Rh3SbTe (space group Pmc21, No. 26) by r2SCAN+rVV10 → net magnetic moment μ 0.00 μB per atom
tetragonal LaBiOS2 by the study of doping limits (r2SCAN+rVV10, against HSE06's band edges) → EF − EV at the p-type doping limit 0.69 eV, E_CBM − E_pin for n-type doping -0.46 eV
Na2LiAlP2 (space group Cmce), (010) surface by r2SCAN+rVV10 → semi-local DFT electron affinity (EA) 0.62 eV, semilocal IP 2.92 eV
SrAu4Cd2 (space group I4/mmm, No. 139) by DFT-r2SCAN → surface energy of the most stable facet and termination 0.68 J/m², Φ (lowest-energy face, lowest-energy termination) 4.39 eV
ThGa2(105) surface (space group I41/amd, No. 141) by DFT-PBEsol → work function φ 4.03 eV
CuCdAuSiSe2S2 (space group P21, No. 4) by DFT-r2SCAN → V/N 22.5 Å³/atom
ZrIn2Ga (space group I4/mmm, No. 139) by DFT-r2SCAN → V/N 20.6 Å³/atom
ZrGeTe (space group P4/nmm, No. 129) by DFT (LDA) → density 7.83 g/cm^3, energy relative to competing phases -85 meV atom⁻¹, DOS(EF) 0.22 per eV per atom [observed: density 7.66 g/cm³ (tetragonal, X-ray density)]
AgIn3P2Te2(001) surface (space group P-4m2, No. 115) by band alignment in G0W0 (on r2SCAN's bands) → G0W0 ionization potential 5.40 eV, E_vac − E_CBM (G0W0, most stable face) 4.69 eV
Mg2ZnO3 (space group Cmc21, No. 36) by a hybrid's calculation of manganese's light (HSE06 ΔSCF on r2SCAN+U's structure, scaled to measurement) → Mn²⁺ emission energy 2.315 eV
BiZn16Al15O16N16 (space group Cm) by r2SCANh → theoretical SOC-corrected band gap 2.88 eV, density 4.96 g/cm^3, energy relative to competing phases 51 meV atom⁻¹
SrPd2Sb2 (space group P4/nmm) by r2SCAN+rVV10 → E_f -0.83 eV/atom
Cs2SrF4 (space group I4/mmm, No. 139) by DFT-r2SCAN → E_f -3.43 eV/atom
Ba2Hf3O8 (space group C2/m, No. 12), Zn_i center by DFT-r2SCAN → binding energy Eb of one inserted Zn atom -2.95 eV, voltage for inserting one zinc atom -1.47 V, ΔV_rel(Zn_i) 10.7 Å3, total magnetic moment of the cell with one extra Zn atom relative to the pristine cell 0.00 Bohr magnetons
SrAu6 (space group I4/mmm, No. 139) by DFT-r2SCAN → theoretical bandgap 0.00 eV
InGa3O6 (space group P-1) by Slack's formula on r2SCAN's elastic constants → lattice thermal conductivity at 300 K from the Slack model 4.6 W m⁻¹ K⁻¹